DFT results

Formula, Space group, Case, Theory, Remark, Atomic volume [Å³/atom], measured
ScGaO3, Pm-3m, -, optB88-vdW, -, 11, -
Ge2C3, R3m, -, LDA, -, 11, -
HfZr3S8, P1, -, AM05, -, 20, -
TaNbO5, Pmc2_1, -, PET-MAD-S 1.6 (machine-learned potential), -, 18, -
LaGaTe2H2, Pmm2, -, PBE, -, 22, -
NaCrSe2, R-3m, -, PET-OMat-S (machine-learned potential), -, 21, "volume 20.50 Å³/atom (300 K, diffraction)"
Pd2SbHg, Fm-3m, -, SevenNet-l3i5 (machine-learned potential), -, 19, -
Cd2BiBr, R-3m, at 2 GPa, LDA, -, 26, -
ordered Sn0.5Si0.5O2, P2, -, PBEsol, -, 15, -
W2MoReS8, P-6m2, -, PBE+D3(BJ), -, 17, -
CsRbZrF6, P-3m1, uniaxial [1-100] strain of +1.5%, MACE-MPA-0 (machine-learned potential), -, 21, -
AlB2N3, Cmc2_1, -, PBE, -, 7, -
Sb3As, R-3m, -, LDA, -, 28, -
SrBiSbO6, P312, at 20 gigapascals, PBE+D3, -, 13, -
InAlZnO4, R3m, biaxially strained by +2% in the (0001) plane, PBE, -, 12, -
ordered WS1.5Se0.5, Cm, -, PBE+D3(BJ), -, 18, -
Ca2ScTaO6, Pmm2, -, SCAN, -, 13, -
ordered InP0.875As0.125, Cm, biaxially strained by -1% in the (010) plane, PBE, -, 26, -
SiTeO4, Cmmm, at 5 GPa, PET-OMAD-S+D3(BJ) (machine-learned potential), -, 11, -
SrH4O3, Pmc2_1, biaxially strained by +0.8% in the (100) plane, PBE+D3(BJ), -, 9, -
Ga3As2Sb, P3m1, -, r2SCAN, -, 25, -
rock-salt SnS, Fm-3m, -, PBEsol, -, 24, volume 24.39 Å³/atom (diffraction)
La2NiIn5Ga5, I-4m2, biaxially strained by -0.8% in the (001) plane, PBE, -, 24, -
zinc blende cadmium monoxide, -, -, LDA, -, 16, CdO (Fm-3m): volume 12.95 Å³/atom (diffraction)
PbMgSeTe, R3m, -, PET-MAD-S 1.6 (machine-learned potential), -, 28, -
tetragonal tungstia, P4/nmm, biaxially strained by +1.5% in the (001) plane, PET-OMat-S (machine-learned potential), doubtful, 15, unstrained WO3 (P4/nmm): volume 13.83 Å³/atom (diffraction)
PbCaSn2O6, P4/mmm, at 12 gigapascals, PET-MAD-S 1.6 (machine-learned potential), -, 12, -
Cd2HgTe3, F222, -, Stillinger-Weber (force field), -, 34, -
TiAl2, Cmmm, biaxially strained by -1.5% in the (001) plane, LDA, -, 15, unstrained TiAl2 (Cmmm): volume 16.09 Å³/atom (diffraction)
Ga4PAs2Sb, Amm2, -2% uniaxial strain along [010], GFN1-xTB (tight binding), -, 25, -
ordered Sc0.75Al0.25N, P2_1/m, -, PET-MAD-S 1.6 (machine-learned potential), -, 11, -
rutile hafnium(IV) oxide, -, -, r2SCAN, -, 12, HfO2 (P21/c): volume 11.53 Å³/atom (diffraction)